1. FeO (C2/m): r²SCANh average volume per atom 11.4 A^3/atom [experiment: FeO (R-3m): volume = 10.04 Å³/atom (12 K, diffraction)]
2. FO₃V₂ (#38): r²SCAN+U average volume per atom 10.5 A^3/atom